Crystal; Symmetry; Case; expt.; Method; Remark; Result
rhombohedral YSc4N5; R-3m, no. 166; C substituting for N (site 2 of 3), on 1 of 15 sublattice sites; -; DFT (PBEsol); doubtful; "net spin moment of the cell 0.171 μB; largest spin moment on one atom 0.065 μB"
triclinic Sr3CaPd4In2; P1, no. 1; -; -; SevenNet-0 (machine-learned potential); -; "shear modulus (Hill average) 13.13 GPa; Young's modulus (Hill average) 36.10 GPa; highest zone-centre vibration of the computed cell 150.7 cm⁻¹; energy of mixing from Sr2Pd2In and Ca2Pd2In in the C2/c structure 5.262 meV/atom; Poisson's ratio (Hill average) 0.375; longitudinal speed of sound in a polycrystal 3.252 km/s"
alpha-LiAlO2; R-3m, no. 166; (11-20) surface, t_film = 7.0 Å; -; DFT (PBEsol); -; "mean distance to the nearest neighbour 1.870 Å; distance between the film's outermost nuclei 5.619 Å; shortest distance between two atoms 1.766 Å"
La2Pt3AuSi4; Amm2; -; -; SCAN; doubtful: it includes the strain energy of another functional's geometry; formation energy -1.17 eV per atom
GaAlP2; P-4m2; -; -; DFT (PBEsol); -; "lattice constant a 3.859 Å; lattice constant c 5.451 Å"
orthorhombic Si2CGe; Pmn21, no. 31; (100) surface, t_film = 6.7 Å; -; DFT (PBEsol); -; "mean distance to the nearest neighbour 1.981 Å; distance between the film's outermost nuclei 6.203 Å; shortest distance between two atoms 1.808 Å"
β-H2NiO2; -; freestanding sheet, 3-layer slab; bulk H2NiO2 (P-3m1): band gap 3.5 eV (powder, UV-Vis diffuse reflectance edge); rev-vdW-DF2; -; calculated band gap 0.86 eV
rhombohedral ZrTiC2; R-3m, no. 166; -; -; DFT (PBE); -; volume 11.6 Å³ per atom
Li4Au2SiSn; R3m; -; -; SCAN; -; density of states within about 0.4 eV of the Fermi level 0.236 states/eV per atom
cubic NaLi3I4; Pm-3m, no. 221; -; -; DFT (PBE); -; volume 29.6 Å³ per atom
K3NaTe2O6; P-3; -; -; MS2; -; calculated band gap 3.76 eV
tetragonal NaScO2; I41/amd, no. 141; Mg substituting for Sc, on 1 of 8 sublattice sites; -; DFT (r2SCAN); -; substitution energy 5.05 eV
Y4InCu3; Im-3m; -; -; DFT (PBEsol); -; bulk modulus 73 GPa
monoclinic MgSiO3; C2/m, no. 12; neutral Mg vacancy, vs. pure elements, 30 atoms/cell; -; SevenNet-l3i5 (machine-learned potential); -; formation energy 7.43 eV
tetragonal NbZrCN; P4/mmm, no. 123; (110) surface, t_film = 4.5 Å; -; DFT (PBEsol); -; density of states within about 0.2 eV of the Fermi level 0.435 states/eV per atom
monoclinic TaNbS4; Cm, no. 8; -; -; PBE+D3(BJ); -; formation energy -1.17 eV per atom
TiNbO4; Cm; -; -; DFT (r2SCAN); doubtful; density of states within about 0.4 eV of the Fermi level 0.373 states/eV per atom
monoclinic Pd2SiGe; P21, no. 4; -; -; DFT (PBE); -; volume 15.7 Å³ per atom
Mg2Zn3Te5; R3m; P substituting for Te (site 4 of 5), 1 in 20; -; DFT (PBEsol); -; "lattice constant a 4.339 Å; lattice constant c 54.17 Å; mean distance from the doped site to its 4 nearest neighbours 2.456 Å; change in volume per atom -1.797 %"
rhombohedral MgZn4SSe4; R3m, no. 160; (11-20) surface, t_film = 4.0 Å; -; DFT (PBEsol); -; ionization energy 5.91 eV
1H-CaAlSi; P-6m2, no. 187; (11-20) surface, t_film = 16.8 Å; -; DFT (PBEsol); -; work function 4.16 eV
cubic Ti2C; Fd-3m, no. 227; -; -; DFT (r2SCAN); -; calculated band gap 0.00 eV
orthorhombic SiSn; Ama2, no. 40; -; -; DFT (r2SCAN); -; density of states within about 0.4 eV of the Fermi level 0.343 states/eV per atom
monoclinic TiMoGe2Si2; C2, no. 5; (100) surface, t_film = 8.4 Å; -; optB86b-vdW; -; density of states within about 0.2 eV of the Fermi level 0.562 states/eV per atom